How well do first-principles methods describe C16H4F10N4 (P-1)?

### Volume
| source | value | notes |
|---|---|---|
| r²SCAN+D3(BJ) | 10.57 Å³/atom | calculated |
| rVV10 | 10.56 Å³/atom | calculated |
| r²SCAN+rVV10 | 10.3 Å³/atom | calculated |
| MACE-MPA-0+D3(BJ) (machine-learned potential) | 10.69 Å³/atom | calculated |
| measured | 10.82 Å³/atom | 100 K, diffraction |